First-principles data

Cd3(CO3)(SeO3)(OH)2 (Pnma) | a hybrid's calculation of manganese's light (HSE06 ΔSCF on r²SCAN+U's structure, scaled to measurement) | emission energy Eem of Mn²⁺ 1.83 eV
Sr3(BO3)2 (R-3c, rhombohedral) | a hybrid's calculation of manganese's light (HSE06 ΔSCF on r²SCAN+U's structure, scaled to measurement) | emission energy Eem of Mn²⁺ 2.3 eV
Mg5Cd3Hf4O16 (C2) | a hybrid's calculation of manganese's light (HSE06 ΔSCF on r²SCAN+U's structure, scaled to measurement) | emission energy Eem of Mn²⁺ 2.45 eV
Sr8Zn4Ta3SbO20F4 (P1, triclinic) | a hybrid's calculation of manganese's light (HSE06 ΔSCF on r²SCAN+U's structure, scaled to measurement) | emission energy Eem of Mn²⁺ 1.69 eV